Simulation summary

## B2 AlCo (Pm-3m), +0.75% uniaxial strain along [110]
PBEsol results
volume: 11 Å³ per atom

## zinc-blende SeZn (F-43m), +2.25% biaxial strain in the (001) plane, other dimensions held
Stillinger-Weber (force field) results
energy relative to the unstrained cell: 10.27 meV/atom
mean in-plane stress, positive in tension: 3.180 GPa

## cubic AlP, +2% biaxial strain in the (001) plane
PBEsol results
density: 2.313 g/cm³
mean distance to the nearest neighbour: 2.383 Å
shortest distance from Al to its first shell of neighbours: 2.383 Å
longest distance from Al to its first shell of neighbours: 2.383 Å
strain normal to the (001) plane: -2.119 %
experiment: unstrained AlP (cubic, F-43m): density 2.4 g/cm³ (300 K)

## trigonal LaO3Y (P3m1)
GW (G0W0 from PBE) results
calculated smallest direct gap: 6.283 eV

## trigonal ordered In0.5Ga0.5N (P3m1), -3% biaxial strain in the (0001) plane
PBE results
energy relative to the unstrained cell: 23.51 meV/atom
mean in-plane stress, positive in tension: -9.374 GPa

## hexagonal MoN2Ta (P6_3/mmc)
PET-OMat-S (machine-learned potential) results
shear modulus (Hill average): 240.8 GPa
Young's modulus (Hill average): 589.5 GPa
elastic constant C11: 628.1 GPa
elastic constant C12: 218.1 GPa
elastic constant C13: 180.3 GPa
elastic constant C33: 803.8 GPa

## trigonal BeSeTeZn (P3m1), +0.75% biaxial strain in the (0001) plane
LDA results
volume: 22 Å³ per atom

## CsCl-type InRh (Pm-3m)
PBE results
volume: 17 Å³ per atom
experiment: volume 16.32 Å³/atom (diffraction)